Within r2SCAN+rVV10, Ba2InO3I (P4/nmm, tetragonal) is found to have an I quadrupolar coupling magnitude of 163 MHz and a highest pure quadrupole resonance frequency of iodine of 48.9 MHz.
FeRhGe2 (Pmc21) was studied in DFT-r2SCAN, where its ⟨q_Bader⟩(Fe) equals 0.32 e, its ⟨q_Bader⟩(Rh) equals -0.47 e and its ⟨q_Bader⟩(Ge) equals 0.08 e.
Within DFT-r2SCAN, Rb2Al2O(PO4)2 (P-1, triclinic) is found to have a ⟨q_Bader⟩(Rb) of 0.90 e, a ⟨q_Bader⟩(Al) of 2.58 e, a ⟨q_Bader⟩(P) of 3.89 e and a ⟨q_Bader⟩(O) of -1.64 e.
C3H10Cl5Hg2N (P-1) was studied in r2SCAN+rVV10, where its per-atom electron population of the occupied C(2p) states equals 3.1, its occupied C 2p band centre relative to the VBM equals -4.36 eV, its per-atom electron population of the occupied Cl(3p) states equals 5.6 and its occupied Cl 3p band centre relative to the VBM equals -1.34 eV.
Within DFT-r2SCAN, Pt2FeGa (I4/mmm, tetragonal) is found to have a size of the spin moment per platinum atom with spin-orbit interaction included of 0.18 Bohr magnetons, a size of the spin moment per iron atom with spin-orbit interaction included of 3.23 Bohr magnetons and a total spin magnetic moment with spin-orbit coupling of 3.48 μB per formula unit.
VCo5Ir6 (Immm, orthorhombic) was studied in DFT-r2SCAN, where its ρλ product along the least favorable axis equals 20.9 ×10⁻¹⁶ Ω m².
K3Cu3P2 (R-3m, rhombohedral) was studied in DFT-r2SCAN, where its cell volume per atom equals 23.1 A^3/atom. As measured, K3Cu3P2 (R-3m) has a volume of 23.53 Å³/atom (diffraction).
Cu6FeO8 (Fm-3m, cubic) was studied in r2SCAN+U, where its cell volume per atom equals 12.4 A^3/atom.
C16H22O14P4Pr2 (P-1, triclinic) was studied in r2SCAN+rVV10, where its ⟨q_Bader⟩(Pr) equals 2.37 e, its ⟨q_Bader⟩(H) equals 0.22 e, its ⟨q_Bader⟩(C) equals -0.19 e, its ⟨q_Bader⟩(P) equals 3.65 e and its ⟨q_Bader⟩(O) equals -1.50 e.
SnNb3Se6 (P63/mcm) was studied in DFT-r2SCAN, where its cell volume per atom equals 24.1 A^3/atom.
Within r2SCAN+U, ZrVO4 (Cmmm, orthorhombic) is found to have an E_form of -3.05 eV per atom.
Within DFT-r2SCAN, CaPtInSn (Amm2) is found to have an ε1 at 633 nm of -0.74 and an imaginary part of the relative permittivity at 633 nm of 18.